Computed values

crystal  symmetry  system  functional  result  experiment
MnH2F4  Fdd2  transition: Néel  r2SCAN+U fit to orders  Curie-Weiss temperature from energy mapping -41 K; spin-wave bandwidth (total-energy mapping method) 4 meV; magnon velocity from energy mapping 1.7 km/s  -
SrCo2O4  Ama2  transition: Néel  r2SCAN+U fit to orders  Curie-Weiss temperature from energy mapping -1124 K; spin-wave bandwidth (total-energy mapping method) 134 meV; magnon velocity from energy mapping 39.0 km/s  -
NiTiN2  I41/amd  transition: Néel  r2SCAN fit to orders  Curie-Weiss temperature from energy mapping -1013 K; spin-wave bandwidth (total-energy mapping method) 303 meV; magnon velocity from energy mapping 135.7 km/s  -
double perovskite Ba2YRuO6  -  transition: Néel  r2SCAN fit to orders  Curie-Weiss temperature from energy mapping -289 K  Curie-Weiss temperature -571 K